ullmannite-type IrSbSe, $\mathrm{Fe_{Ir}}$ defect, 1 out of 8 | PBEsol (remark: doubtful) | computed largest E$_g$ near the Fermi energy: 0.533 eV
B19 TiPt (Pmma), (110) surface, 5.9 Å film | r2SCAN | average distance from each atom to its closest neighbor: 2.565 Å | separation of the film's two opposite outermost atomic planes: 4.537 Å | shortest interatomic contact: 2.487 Å
monoclinic Y$_2$Sc$_2$BBr$_5$ (C2/m), $\mathrm{Y_{Sc}}^{×}$ defect, 30-atom host supercell, chemical potentials taken from the elemental phases | LDA (remark: doubtful: it includes the strain energy of another functional's geometry) | ΔE$_f$: -0.2 eV
trigonal Hf$_2$SnS$_6$ (P$\bar{3}$1m), 2D sheet, 3-layer | r2SCAN+rVV10 | valence band maximum below the vacuum level: 6.9 eV
orthorhombic TaSn$_2$ (Fddd), (100) face, 8.4 Å thin film | r2SCAN+D3(BJ)-ATM | workfunction: 4.2 eV
monoclinic Fe$_2$Pd$_8$Al (C2/m), (100) face, 19.8 Å thin film | r2SCAN | E$_{surf}$: 1.9 J m⁻²
double perovskite NaLa$_2$RuO$_6$, $\mathrm{Mg_{Na}}$ defect, 1 out of 4 | PET-OMat-S (machine-learned potential) (remark: not the ground state) | ΔE$_{sub}$: -2.0 eV
trigonal Rb$_2$AgRhCl$_6$ (P$\bar{3}$m1), (10$\bar{1}$0) face, 12.0 Å thin film | r2SCAN+D3(BJ)-ATM | electron affinity χ: 3.6 eV
Ti2TeSe6, Po substituting for Te in a sheet, 1 in 5 | HISS | electron affinity χ: 4.9 eV
NaSc₂BiO₆ (R3), neutral vacancy on the oxygen sublattice (4-fold site), 40-atom cell, chemical potentials of the pure elements | PBEsol | ΔE$_f$: 2.1 eV
Cu3Co (R-3m) | r2SCAN | density of states within about 0.4 eV of the Fermi energy: 0.475 states/eV per atom | spin polarisation near the Fermi level: -40.96 % | largest single-site spin moment (m$_{max}$): 1.778 μB
hexagonal ordered ScTe$_{0.5}$Se$_{0.5}$ (P$\bar{6}$m2) | r2SCAN | density of states within about 0.2 eV of the Fermi energy: 0.645 states/eV per atom | mean magnitude of the group velocity on the Fermi surface: 3.042 10⁵ m/s
cubic In$_7$Te (Fm$\bar{3}$m), $\mathrm{In_{i}}^{×}$ defect, 32 atoms/cell | r2SCAN | density of states within about 0.4 eV of the Fermi energy: 0.416 states/eV per atom
BaSr2CaSe4 (P2/m), neutral Se vacancy (next to 2 Ba, 1 Ca and 3 Sr), 32-atom cell | r2SCAN (remark: doubtful) | computed largest E$_g$ near the Fermi energy: 2.113 eV
L10 CoPt (P4/mmm) | r2SCAN+SOC | density of states within about 0.4 eV of the Fermi energy: 0.851 states/eV per atom | largest single-site spin moment (m$_{max}$): 2.099 μB | largest orbital moment magnitude on any atom: 0.101 μB [measured: ordered moment = 1.7 μB (for Co, on a powder)]
FeB (P-6m2) | HISS | cell volume per atom: 8 Å3/atom [measured: FeB (Pnma): volume = 8.23 Å³/atom (300 K, diffraction)]
cubic Sr$_3$SbBr$_3$ (Pm$\bar{3}$m), $\mathrm{Sb_{Br}}^{×}$ defect, 28-atom host supercell, chemical potentials taken from the elemental phases | r2SCAN+D3(BJ) (remark: doubtful: it includes the strain energy of another functional's geometry) | ΔE$_f$: 4.6 eV
hexagonal Zr$_3$CoNi$_2$Al$_3$ (P$\bar{6}$2m) | LDA | computed bandgap: 0.0 eV
RuS (P4/nmm), sheet, 4 layers | rVV10 | density of states within about 0.2 eV of the Fermi energy: 0.333 states/eV per atom
monoclinic KLiZnTe$_2$ (C2/m) | LDA | average electron effective mass: 0.16 m_e
ScAgGa (Immm), (100) surface, 8.9 Å film | PBEsol | E$_{surf}$: 1.5 J m⁻²
orthorhombic AuBiOS (Cmme), $\mathrm{H_{i}}^{×}$ defect, 32 atoms/cell | PBEsol | largest displacement of a host atom: 0.079 Å
trigonal Hf$_8$C$_3$N$_3$S$_2$ (P$\bar{3}$m1), $\mathrm{V_{Hf}}^{×}$ defect (next to 6 N), 48 atoms/cell | HSE06 | density of states within about 0.4 eV of the Fermi energy: 0.201 states/eV per atom
RbLaS2 (R-3m), (11-20) surface, 8.5 Å film | r2SCAN | E$_{surf}$: 0.6 J m⁻²
orthorhombic YCu$_4$ (Fmmm), $\mathrm{Sc_{Y}}$ defect, 1 out of 6 | PBEsol | ΔE$_{sub}$: 0.1 eV
HfFeRhAl (F-43m), (110) surface, 4.3 Å film | HSE06 | magnetic moment: 0.4 Bohr magnetons per atom
full-Heusler FeCo$_2$Ge, $\mathrm{Mg_{Co}}$ defect, 25% Mg doping | LDA | density of states within about 0.4 eV of the Fermi energy: 1.079 states/eV per atom | spin polarisation near the Fermi level: -43.95 % | cell spin magnetic moment: 6.002 μB | largest single-site spin moment (m$_{max}$): 2.120 μB
PtSbSe (Pmn21), (010) surface, 15.5 Å film | r2SCAN | workfunction: 4.4 eV
rhombohedral SrMgPd$_2$ (R$\bar{3}$m), (11$\bar{2}$0) face, 9.0 Å thin film | PBEsol | workfunction: 3.5 eV
HfPt3S8 (C2/m), sheet, 1 layer | rVV10 | hole eff. mass (directional harmonic avg.): 1.118 m_e
hexagonal TaMoN$_2$ (P$\bar{6}$m2), (11$\bar{2}$0) face, 7.2 Å thin film | r2SCAN | E$_{surf}$: 2.7 J m⁻²
LaFeCN (P4/nmm), (100) surface, 5.4 Å film | r2SCAN | average distance from each atom to its closest neighbor: 1.795 Å | separation of the film's two opposite outermost atomic planes: 3.738 Å | shortest interatomic contact: 1.323 Å